Cd3CsScTe5 in R3m by r2SCAN => volume per atom 35.9 Å³ per atom
CsI3Mg in Pm-3m by rev-vdW-DF2 => volume per atom 39.6 Å³ per atom
BaNi2BeGe in Cmcm, no spin by r2SCAN+rVV10 => volume per atom 21.0 Å³ per atom
Na3PO4 in I-42m by HSE06 => volume per atom 13.6 Å³ per atom
BaSe2 in C2/c by r2SCAN => volume per atom 33.8 Å³ per atom [experiment: volume 33.10 Å³/atom (diffraction)]
B6Rh8Y3 in Fmmm by r2SCAN => volume per atom 13.3 Å³ per atom
Cl6CsCu2Rb in P2/c by r2SCAN+rVV10 => volume per atom 25.6 Å³ per atom
AcCsI4 in P2/c by PBE => volume per atom 61.4 Å³ per atom
Ba2YGaO5 in Imma by r2SCAN => volume per atom 16.6 Å³ per atom
AgI2 in R-3m by PBE => volume per atom 43.9 Å³ per atom
Al4ScY in F-43m by r2SCAN => volume per atom 19.1 Å³ per atom
B4CaRe in Cmmm by PBE => volume per atom 10.4 Å³ per atom